crystal; symmetry; system; functional; remark; result; experiment
Zr2SSeTe2; #156; +2% strain applied along the [1-100] axis; PBE+D3(BJ); doubtful; density of states N(E) averaged over approximately EF ± 0.2 eV 0.204 states/eV per atom; -
WMoO6; #25; -; PBEsol; -; ΔHf -2.08 eV per atom; -
ZrTaMo2Si4; Pmm2; -; PBE; -; ΔHf -0.21 eV per atom; -
Cu2O; Pn-3m; +1.6% biaxial strain in the (001) plane; GW (G₀W₀@PBE); -; theoretical minimum direct energy gap 1.013 eV; unstrained Cu2O (cuprite, Pn-3m): band gap = 2.1 eV
GeGa2Te4; #166; at the lattice parameters of GeSc2Te4; rev-vdW-DF2; -; theoretical electronic band gap 0.00 eV; -
Ca6TbFe4Sb13; P4/m; -; PBE; -; "length of lattice vector a 11.37 angstrom; cell parameter along the c axis 4.570 angstrom"; -
Ba4Co3F14; P-62m; -; PBE+U; -; net spin moment 0.14 μ_B/atom; -
cubic potassium hexachlorotellurate; #225; -; MACE-MPA-0 (machine-learned potential); -; V/N 31.5 A^3/atom; volume = 28.96 Å³/atom (diffraction)